Simulation summary

FrAu2CuSe2 in #12 was studied in DFT-PBEsol, where its static k value equals 8.8.
Within GW (G0W0@r2SCAN), Ga4Al2P3As3 in #115 is found to have a calculated energy gap of 1.98 eV.
In the lab, FeAl (Pm-3m) shows a volume of 12.32 Å³/atom (diffraction). FeAl in Pm-3m was studied in hybrid DFT (HSE06), where its atomic volume equals 11.4 A^3/atom.
Measurements on unstrained K3Zn2F7 (I4/mmm) find a volume of 14.60 Å³/atom (diffraction). Within DFT-PBEsol, K3Zn2F7 in I4/mmm (+0.8% biaxial strain in the (100) plane) is found to have an atomic volume of 14.6 A^3/atom.
Fr4Au4Se3S in #44 was studied in DFT-PBEsol, where its atomic volume equals 36.2 A^3/atom.
Within DFT (r2SCAN), MgAlInS4 in P222 is found to have a mass density of 2.963 g/cm³, an average nearest-neighbor distance ⟨d_NN⟩ of 2.324 Å, a lattice parameter a of 5.159 Å, a lattice parameter b of 5.568 Å, a c-axis lattice parameter of 5.742 Å and a mean separation ⟨d⟩ between indium and its 4 closest neighbors of 2.478 Å.
RbHgAlF6 in #149 was studied in HISS+SOC, where its C33 equals 29.39 GPa, its C44 equals 11.39 GPa, its Poisson's ratio (Voigt–Reuss–Hill average) equals 0.337, its polycrystalline longitudinal sound velocity equals 3.326 km/s, its polycrystalline transverse sound velocity equals 1.650 km/s and its θ_D^el equals 211.7 K.
InGaN2 in #160 was studied in DFT (r2SCAN), where its atomic volume equals 13.5 A^3/atom.
Au2AgZn in #123 (under an applied pressure of 12 GPa) was studied in BLYP (remark: doubtful: it relaxed to a cell whose proportions differ from the given one's by over 8%), where its atomic volume equals 16.6 A^3/atom.
Ta3W6NbNi2 in #71 was studied in rVV10 (remark: doubtful: it includes the strain energy of another functional's geometry), where its formation energy equals 0.09 eV per atom.
TaAu3Zn2 in #123 was studied in DFT (LDA) (remark: doubtful: it includes the strain energy of another functional's geometry), where its formation energy equals -0.19 eV per atom.
ZrSiGe2O8 in #71 (under an applied pressure of 5 GPa) was studied in SCAN0, where its calculated energy gap equals 5.89 eV.
In the lab, unstrained CdIn2O4 (Fd-3m) shows a volume of 13.75 Å³/atom (diffraction). Within r2SCAN+rVV10, cubic spinel CdIn2O4 (-2.4% equibiaxial strain in (111)) is found to have an atomic volume of 13.4 A^3/atom.
Within DFT (r2SCAN), CaPb3F8 in #221 is found to have a polycrystalline transverse sound velocity of 2.033 km/s and a θ_D^el of 268.1 K.
ScPdCuZn in F-43m was studied in DFT (r2SCAN), where its DOS within ~0.2 eV of E_F equals 0.493 states/eV per atom, its mean magnitude of the group velocity on the Fermi surface equals 6.436 10⁵ m/s, its orientationally averaged unscreened plasma frequency equals 6.196 eV and its ρ_0λ averaged over transport directions equals 8.813 10⁻¹⁶ Ω m².
Lu2IClBr4 in P1 was studied in rev-vdW-DF2 (remark: doubtful), where its conduction-band effective mass equals 0.92 m_0.